At the r2SCAN+rVV10 level, rhombohedral K3P11 (No. 155) shows a net magnetization of 0.00 μB per atom.
At the HSE06 hybrid DFT level, tetragonal CaTl2F4 (No. 139) shows a computed band gap of 4.34 eV.
At the r2SCAN meta-GGA level, KPdH2 (P4/mmm) shows a phonon-limited resistivity along the most conductive direction at room temperature of 2.84 uOhm cm, a resistivity anisotropy ρ_max/ρ_min of 43.61, a phonon-limited resistivity at 77 K from the Ziman formula (r2SCAN) of 0.33 uOhm cm, a temperature coefficient of resistivity (TCR) due to electron-phonon scattering at room temperature, calculated with r2SCAN of 0.67 % per K, a Drude momentum relaxation time at room temperature calculated with r²SCAN of 44.3 fs and an intraband plasma energy at the r2SCAN level of 5.12 eV.
At the PET-MAD, anharmonic (SCPH), on a structure that the potential relaxed and DFT didn't level, Th2SnPo (R-3m) (temperature: 300) shows a MLIP-based SCPH lowest static phonon frequency of the superlattice at room temperature of 20 cm^-1, a lowest static phonon frequency among unit-cell-doubling modes at room temperature from SCPH using a machine-learning interatomic potential of 26 cm^-1, a lattice anharmonicity σ for thermal plus zero-point displacements at room temperature by SCPH with a machine-learning force field of 0.26, a vibrational free energy F_vib at room temperature (SCPH, ML potential) of -70.0 meV atom⁻¹ and a dynamical stabilization temperature (SCPH, machine-learned potential) of 0.0 K.
According to DFT-LDA, orthorhombic AlLiBr4 (No. 63) has a high-frequency dielectric constant ε∞ of 3.57, a frequency of the lowest-lying optic mode at the zone centre of 43 cm^-1, a highest Γ-point phonon frequency including LO–TO splitting of 449 cm^-1 and a combined spectral width of the hyperbolic regions of 178 cm^-1.
At the the Wannier-Mott model (on r2SCAN's masses and permittivity) level, tetragonal GaCuTe2 (No. 112) shows an effective Bohr radius of the Mott-Wannier exciton of 129.8 Å and an exciton binding energy Eb (Wannier–Mott model) of 0.005 eV.
At the DFT (PBEsol) level, tetragonal PbZr2H (No. 140) shows an average volume per atom of 17.7 Å³ per atom.
At the vdW-DF-cx level, RaHgTeS (P63mc) shows a ΔHf of -0.95 eV per atom.
At the DFT (PBEsol) level, Li2V8Au3H7 (I4mm) shows an average volume per atom of 9.6 Å³ per atom.
At the r2SCAN+rVV10 level, orthorhombic VAgCaO4 (No. 63) shows a mass per unit volume of 4.54 g/cm3, a formation energy with respect to competing phases of -5 meV atom⁻¹ and an E_coh of 5.54 eV per atom.
At the HSE06 hybrid DFT level, orthorhombic Sr4SbBr5 (No. 71) shows a computed smallest direct gap of 2.07 eV.
Measurements on HfGeTe4 (orthorhombic, Cmc21) find a density of 7.35 g/cm³ (113 K, X-ray density). According to r2SCAN+rVV10, trigonal HfGeTe4 (No. 164) has a mass per unit volume of 7.02 g/cm3, a formation energy with respect to competing phases of 91 meV atom⁻¹, an E_coh of 3.90 eV per atom and a density of states at the Fermi energy of 0.40 per eV per atom.
According to HSE06 hybrid DFT, Pb2ZrTiO6 (P4mm) has a ΔHf of -2.43 eV per atom.
As measured, Li3V2P3O12 (P21/c) has a volume of 11.17 Å³/atom (290 K, diffraction). According to r2SCAN+U, NASICON-type Li3V2P3O12 (No. 148) has an average volume per atom of 11.3 Å³ per atom.
At the r2SCAN+rVV10 level, YHCl (P4/nmm) (remark: the magnetic order is undecided) shows a net magnetization of 0.00 μB per atom.
At the a calculation of effective masses (r2SCAN on HSE06's structure, without spin-orbit coupling) level, LiSrAs (Pnma) shows a hole effective mass in the lightest direction of 0.29 m_e, a highest hole effective mass in any crystal direction of 0.99 m_e, an energy separation between the highest and second-highest valence bands at the VBM k-point of 0.10 eV, a smallest splitting between the lowest and next conduction bands near the conduction band minimum of 0.39 eV, a closest approach in energy of the top valence band to the next lower band around the VBM of 0.03 eV and a mean m* of the heavier charge carrier (r²SCAN) of 0.51 m_e.
According to r2SCAN+D4, monoclinic MoO3·H2O (No. 9) has an average volume per atom of 10.3 Å³ per atom.
At the r2SCAN meta-GGA level, monoclinic TiY2SiO7 (No. 4) shows a ΔHf of -3.54 eV per atom.
At the r2SCAN+rVV10 level, monoclinic La3Ge3Cl2 (No. 12) shows a ħω_p (largest principal component) of 2.83 eV and an intermediate plasma frequency ωp normalized to the smallest ωp of 2.2.
At the r2SCAN meta-GGA level, tetragonal PbIrKH6 (No. 129) shows a ΔHf of -0.24 eV per atom.
According to r2SCAN meta-GGA, LiYAl2 (P4/mmm) has a mass per unit volume of 3.08 g/cm3, an E_coh of 3.49 eV per atom and a density of states at the Fermi energy of 0.547 per eV per atom.
At the r2SCAN+U level, hexagonal AuCo2NaO4 (No. 187) shows a mass per unit volume of 8.20 g/cm3 and a formation energy with respect to competing phases of 8 meV atom⁻¹.
Measurements on InAgS2 (I-42d) find a density of 5 g/cm³ (chalcopyrite, X-ray). According to r2SCAN meta-GGA, chalcopyrite InAgS2 (No. 122) has a mass per unit volume of 4.83 g/cm3 and a formation energy with respect to competing phases of -32 meV atom⁻¹.
According to r2SCAN+rVV10, monoclinic SnIn4 (No. 11) has a ΔHf of 0.01 eV per atom.
At the r2SCAN+D4 level, tetragonal Bi3O2S2Cl (No. 107) shows a computed band gap of 1.08 eV.
According to r2SCAN meta-GGA, tetragonal BaN3Br (No. 129) has a ΔHf of -0.93 eV per atom.
At the r2SCAN+rVV10 level, hexagonal AlLiGeO4 (No. 181) shows a mass per unit volume of 2.94 g/cm3, a formation energy with respect to competing phases of 77 meV atom⁻¹ and an E_coh of 5.45 eV per atom.
According to r2SCAN+rVV10, monoclinic NbTe3 (No. 11) has a mass per unit volume of 7.22 g/cm3, a formation energy with respect to competing phases of 57 meV atom⁻¹, an E_coh of 3.96 eV per atom and a density of states at the Fermi energy of 0.35 per eV per atom.
According to linear response in PBEsol, cubic InZrCu2 (No. 225) has a λ of 0.30.
At the DFT (PBEsol) level, AgAl2 (I4/mmm) (wavelength: 633, thickness: 10) shows a mean absorption cross section per unit volume of a small sphere in water at wavelengths from 400 to 700 nm of 6.3 μm² per μm³, a mean absorption cross section per unit volume of a small sphere in water at wavelengths from 700 to 1350 nm of 1.7 μm² per μm³ and an average interband ε2 from 800 to 2500 nm of 27.4.
At the DFT (PBEsol) level, tetragonal CuAcSi3 (No. 107) shows an average volume per atom of 18.2 Å³ per atom.
According to HSE06 hybrid DFT, monoclinic RbSbF4 (No. 11) has a ΔHf of -2.59 eV per atom.